elemental barium (Im-3m, cubic) (uniaxial [111] strain of -1.2%) was studied in GGA-PBEsol, where its basal-plane resistivity due to electron-phonon scattering at room temperature equals 30.15 uOhm cm, its ρph(300 K) along c equals 30.65 uOhm cm, its λ equals 0.278 and its conduction-electron mean free path at room temperature equals 9.182 nm. As measured, unstrained Ba (Im-3m) has a resistivity of 36 μΩ cm (293 K). As measured, unstrained Ba (bcc, Im-3m) has a resistivity of 36 μΩ cm (273 K).

tetragonal diplatinum silicide (+1% equibiaxial strain in (001)) was studied in r²SCAN, where its basal-plane resistivity due to electron-phonon scattering at room temperature equals 5.059 uOhm cm, its ρph(300 K) along c equals 4.014 uOhm cm, its λ equals 0.296 and its conduction-electron mean free path at room temperature equals 34.34 nm. In experiments on Pt2Si (I4/mmm), the resistivity is 35.2 μΩ cm (film, 295 K, four-point probe).

NbVN2 (P-6m2, hexagonal) was studied in GGA-PBEsol, where its basal-plane resistivity due to electron-phonon scattering at room temperature equals 19.58 uOhm cm, its ρph(300 K) along c equals 19.43 uOhm cm, its λ equals 0.211 and its conduction-electron mean free path at room temperature equals 10.71 nm.

AuCu3-type In3Y (Pm-3m, cubic) (-3% equibiaxial strain in (001)) was studied in GGA-PBEsol, where its basal-plane resistivity due to electron-phonon scattering at room temperature equals 10.73 uOhm cm, its ρph(300 K) along c equals 13.55 uOhm cm, its λ equals 0.400 and its conduction-electron mean free path at room temperature equals 10.89 nm. As measured, unstrained In3Y (Pm-3m) has a resistivity of 8 μΩ cm (single crystal, 295 K, four-wire resistance).

Sn2Cu3Pd3 (P-6m2, hexagonal) (lattice fixed to that of Ni3Cu3Sn2) was studied in GGA-PBEsol, where its basal-plane resistivity due to electron-phonon scattering at room temperature equals 9.943 uOhm cm, its ρph(300 K) along c equals 4.855 uOhm cm, its λ equals 0.220 and its conduction-electron mean free path at room temperature equals 14.98 nm.

CuRu (P-6m2, hexagonal) was studied in r²SCAN, where its basal-plane resistivity due to electron-phonon scattering at room temperature equals 15.09 uOhm cm, its ρph(300 K) along c equals 20.80 uOhm cm, its λ equals 0.730 and its conduction-electron mean free path at room temperature equals 3.441 nm.

Ti2CGa (P63/mmc) (on the lattice of Ti2CSn) was studied in GGA-PBEsol, where its basal-plane resistivity due to electron-phonon scattering at room temperature equals 12.10 uOhm cm, its ρph(300 K) along c equals 58.04 uOhm cm, its λ equals 0.180 and its conduction-electron mean free path at room temperature equals 11.36 nm.

Within r²SCAN, WMoN2 (P-6m2) (on the lattice of TiMoN2) is found to have a basal-plane resistivity due to electron-phonon scattering at room temperature of 31.66 uOhm cm, a ρph(300 K) along c of 20.96 uOhm cm, a λ of 1.621 and a conduction-electron mean free path at room temperature of 2.283 nm.